Computed values

LiCaCoH6 (lithium calcium cobalt hydride) (#216) (biaxially strained by +1% in the (110) plane) was studied in PBE0, where its calculated bandgap equals 5.21 eV.
Within ωB97X, RbCdCl3 (rubidium cadmium chloride) (#194) is found to have a calculated bandgap of 9.70 eV.
the Ta-Nb compound Ta3Nb4 (#139) (biaxially strained by +0.75% in the (110) plane) was studied in DFT-r2SCAN, where its calculated bandgap equals 0.00 eV.
Within PBEsol+DMFT, the Au-Ni-In compound Au2NiIn (#119) (keeping the Au2AgIn lattice) is found to have a calculated bandgap of 0.00 eV.
Li3Hg2In3Te8 (lithium mercury indium telluride) (#81) was studied in PBE0, where its calculated bandgap equals 2.20 eV.
ordered Sr0.5Ca0.5WO4 (#82) was studied in DD-r²SCANH, where its calculated bandgap equals 7.29 eV.
Ag2CdGeS3Se (#8) was studied in DFT-HSE06, where its calculated bandgap equals 1.42 eV.
ordered Cs0.5Rb0.5Te (#26) (biaxially strained by +2% in the (001) plane) was studied in DFT-r2SCAN, where its calculated bandgap equals 1.35 eV.
Cu2CdSiSeTe3 (#8) was studied in TASK, where its calculated bandgap equals 1.16 eV.
ordered Cd0.5Hg0.5S (#122) was studied in GW (G₀W₀@HSE06), where its calculated bandgap equals 1.34 eV.
Y2O3 (yttrium oxide) (#60) was studied in optB88-vdW, where its calculated bandgap equals 4.37 eV. As measured, Y2O3 (bixbyite, Ia-3) has a band gap of 5.5 eV.
the Ti-Ru-Al compound TiRu2Al3 (#123) (keeping the TiCo2Al3 lattice) was studied in DFT-PBEsol, where its calculated bandgap equals 0.00 eV.